First-principles data

DFT (PBE) run on Li4MgBi3 (space group I4/mmm) finished: atomic volume = 23 A^3/atom
DFT (r2SCAN) run on ScTaO4 (space group P-1) finished: atomic volume = 11 A^3/atom
Stillinger-Weber (force field) run on Cd3ZnSe3S (space group Pm) finished: atomic volume = 26 A^3/atom
DFT-LDA run on Ga3AsSb2 (space group Imm2) finished: atomic volume = 26 A^3/atom
DFT (r2SCAN) run on Li4V2MoWO8 (space group P-1) finished: atomic volume = 9 A^3/atom
rVV10 run on Hg3Bi2S2Cl8 (space group C2/m) finished: atomic volume = 27 A^3/atom [lab value: volume 26.40 Å³/atom (293 K, diffraction)]
DFT (PBE) run on In2AlP3 (space group Imm2) finished: atomic volume = 24 A^3/atom
SevenNet-l3i5+D3(BJ) (machine-learned potential) run on HgSbAsO6 (space group P312) finished: atomic volume = 13 A^3/atom
DFT (PBE) run on K3AuO (potassium auride oxide) (space group Pm-3m) finished: atomic volume = 30 A^3/atom [lab value: volume 28.78 Å³/atom (diffraction)]
DFT (PBEsol) run on GeHf2O6 (space group C222) finished: atomic volume = 22 A^3/atom
MACE-MPA-0 (machine-learned potential) run on CsRbSnBr6 (space group F-43m) finished: atomic volume = 39 A^3/atom
DFT (PBEsol) run on Ti2GeO6 (space group C222) finished: atomic volume = 19 A^3/atom
MACE-MPA-0 (machine-learned potential) run on TaMoN (space group P4/nmm) finished: atomic volume = 12 A^3/atom [lab value: volume 12.34 Å³/atom (diffraction)]
SevenNet-l3i5 (machine-learned potential) run on Pt2GeSi (space group Pmn21) finished: atomic volume = 16 A^3/atom
DFT (r2SCAN) run on Heusler TiFe2Sn (space group Fm-3m) finished: atomic volume = 13 A^3/atom [lab value: volume 13.96 Å³/atom (diffraction)]
DFT (PBEsol) run on MgLiSn (space group F-43m) finished: atomic volume = 21 A^3/atom